DFT results

Dy2CuGa (space group P4/mmm, #123), uniaxial [001] strain of -0.75% / DFT-PBEsol (remark: not the ground state) / mean density of states in a window of roughly ±0.2 eV centred on E_F 4.789 states/eV per atom / mean carrier speed at the Fermi energy 0.591 10⁵ m/s / near-E_F spin polarization -84.87 % / maximum atom-resolved spin moment 4.679 μ_B / E_strained − E_unstrained 0.197 meV per atom / uniaxial stress (tension positive) -0.371 GPa
Sc4NiPt2Cu (space group R-3m, #166) / DFT-r2SCAN / mean density of states in a window of roughly ±0.2 eV centred on E_F 0.595 states/eV per atom
Pt2ZnGa2 (space group P-3m1, #164) / DFT-r2SCAN / mean density of states in a window of roughly ±0.2 eV centred on E_F 0.272 states/eV per atom / Hill-averaged shear modulus G_H 48.85 GPa / Hill Young's modulus E_H 132.7 GPa / elastic modulus C11 214.6 GPa / elastic modulus C12 117.4 GPa / elastic modulus C13 120.8 GPa
Ti4WC2N3 (space group R3m, #160) / vdW-DF-C09 / mean density of states in a window of roughly ±0.2 eV centred on E_F 0.401 states/eV per atom
V5S4 (space group I4/m, #87), uniaxial [001] strain of -0.5% / DFT-r2SCAN / mean density of states in a window of roughly ±0.2 eV centred on E_F 0.594 states/eV per atom / E_strained − E_unstrained 0.267 meV per atom / uniaxial stress (tension positive) -1.220 GPa
Mn4C (space group Pm-3m, #221), cell parameters taken from Mn4N / DFT-r2SCAN / mean density of states in a window of roughly ±0.2 eV centred on E_F 1.032 states/eV per atom / near-E_F spin polarization -19.27 % / elastic modulus C44 47.61 GPa / maximum atom-resolved spin moment 4.068 μ_B
WPdTe3Se (space group P3m1) / DFT-HSE06 / mean density of states in a window of roughly ±0.2 eV centred on E_F 0.267 states/eV per atom
CeCo3B2 (space group P6/mmm, #191), +1% isotropic strain within the (0001) plane / DFT-r2SCAN / mean density of states in a window of roughly ±0.2 eV centred on E_F 0.524 states/eV per atom / E_strained − E_unstrained 1.955 meV per atom / average in-plane normal stress (+ tensile, − compressive) 2.872 GPa
rock-salt TaC, (001)-plane biaxial strain: +1.6%, cell clamped out of plane / rVV10 / mean density of states in a window of roughly ±0.2 eV centred on E_F 0.331 states/eV per atom / mean carrier speed at the Fermi energy 9.229 10⁵ m/s / E_strained − E_unstrained 13.70 meV per atom / average in-plane normal stress (+ tensile, − compressive) 12.10 GPa
Ni2CuAl5 (space group Imm2) / DFT-PBEsol / mean density of states in a window of roughly ±0.2 eV centred on E_F 0.399 states/eV per atom
YIn2Ga2Sb5 (space group Immm) / TASK / mean density of states in a window of roughly ±0.2 eV centred on E_F 0.567 states/eV per atom
Hf4NbC4 (space group I4/m, #87) / OFR2 / mean density of states in a window of roughly ±0.2 eV centred on E_F 0.429 states/eV per atom
Sn2Mn3S3Se2 (space group R3m, #160), cell parameters taken from Sn2Cd3S3Se2 / DFT-r2SCAN / mean density of states in a window of roughly ±0.2 eV centred on E_F 0.168 states/eV per atom / near-E_F spin polarization 21.77 % / maximum atom-resolved spin moment 4.468 μ_B
Heusler TiCo2Al (space group Fm-3m, #225) / LAK (remark: doubtful) / mean density of states in a window of roughly ±0.2 eV centred on E_F 0.294 states/eV per atom / mean carrier speed at the Fermi energy 4.807 10⁵ m/s / near-E_F spin polarization 88.54 % / maximum atom-resolved spin moment 1.017 μ_B; vs observed: ordered moment = 0.35 μB (for Co)
Sc4ZrZn5 (space group P4/mmm) / rev-vdW-DF2 / mean density of states in a window of roughly ±0.2 eV centred on E_F 0.969 states/eV per atom
MgLa3N (space group Pmmm, #47) / DFT-r2SCAN / mean density of states in a window of roughly ±0.2 eV centred on E_F 0.973 states/eV per atom
Sc2InSe (space group R3m, #160) / optB86b-vdW / mean density of states in a window of roughly ±0.2 eV centred on E_F 0.686 states/eV per atom / mean carrier speed at the Fermi energy 3.265 10⁵ m/s
ZrAuF6 (space group Fm-3m, #225) / MVS / mean density of states in a window of roughly ±0.2 eV centred on E_F 0.785 states/eV per atom
MnSe2 (space group P-3m1) / vdW-DF-cx / mean density of states in a window of roughly ±0.2 eV centred on E_F 0.521 states/eV per atom / mean carrier speed at the Fermi energy 3.099 10⁵ m/s / near-E_F spin polarization 2.69 % / maximum atom-resolved spin moment 3.168 μ_B; vs observed: MnSe2 (cubic, Pa-3): ordered moment = 5 μB (for Mn, 4.2 K)
Nb5Pb (space group Cmmm, #65) / optB88-vdW / mean density of states in a window of roughly ±0.2 eV centred on E_F 0.868 states/eV per atom
V2Cu (space group Fmmm, #69), +1.6% isotropic strain within the (001) plane / TPSS / mean density of states in a window of roughly ±0.2 eV centred on E_F 0.871 states/eV per atom / mean carrier speed at the Fermi energy 3.300 10⁵ m/s
B2 NiAl (space group Pm-3m) / DFT-r2SCAN / mean density of states in a window of roughly ±0.2 eV centred on E_F 0.404 states/eV per atom / mean carrier speed at the Fermi energy 7.497 10⁵ m/s / Hill-averaged shear modulus G_H 84.03 GPa / Hill Young's modulus E_H 218.8 GPa / elastic modulus C11 239.1 GPa / elastic modulus C12 156.8 GPa; vs observed: shear modulus = 71.5 GPa (B2, 298 K), Young's modulus = 190 GPa, C11 = 212 GPa (B2, single crystal, 298 K), C12 = 137 GPa
CaMgPt4 (space group F-43m), on the lattice of CaMgNi4 / DFT-HSE06 / mean density of states in a window of roughly ±0.2 eV centred on E_F 0.472 states/eV per atom
Zr2TaMn3 (space group P4/mmm, #123) / optPBE-vdW / mean density of states in a window of roughly ±0.2 eV centred on E_F 1.055 states/eV per atom / maximum atom-resolved spin moment 0.001 μ_B
Fe3CoAl4 (space group P4/mmm, #123) / WC / mean density of states in a window of roughly ±0.2 eV centred on E_F 0.874 states/eV per atom / near-E_F spin polarization -67.75 % / maximum atom-resolved spin moment 0.747 μ_B
TiRuRhAl (space group F-43m) / WC / mean density of states in a window of roughly ±0.2 eV centred on E_F 0.073 states/eV per atom
NbSnS2Se2 (space group P-3m1, #164), +0.5% isotropic strain within the (0001) plane / HSE06+D3(BJ) / mean density of states in a window of roughly ±0.2 eV centred on E_F 0.283 states/eV per atom
ordered Ta0.5Nb0.5W3 (space group P4/mmm, #123), (001)-plane biaxial strain: +3%, cell clamped out of plane / DFT-r2SCAN (remark: doubtful: the k-mesh, or the interpolation on it, may be too coarse) / mean density of states in a window of roughly ±0.2 eV centred on E_F 0.377 states/eV per atom
RuNiAl (space group P3m1, #156) / DFT-r2SCAN / mean density of states in a window of roughly ±0.2 eV centred on E_F 0.892 states/eV per atom / near-E_F spin polarization -31.47 % / maximum atom-resolved spin moment 0.705 μ_B
Ti2ZrSe2Te4 (space group P3m1), +1.6% biaxial strain in the (0001) plane / rVV10 / mean density of states in a window of roughly ±0.2 eV centred on E_F 0.771 states/eV per atom / E_strained − E_unstrained 4.303 meV per atom / average in-plane normal stress (+ tensile, − compressive) 1.384 GPa
Ga4SbBi3 (space group R3m, #160), strained +3.38% in shear between [1-100] and [0001] / optPBE-vdW / mean density of states in a window of roughly ±0.2 eV centred on E_F 0.088 states/eV per atom
MgHg2Se3 (space group P-3m1, #164) / LAK / mean density of states in a window of roughly ±0.2 eV centred on E_F 0.364 states/eV per atom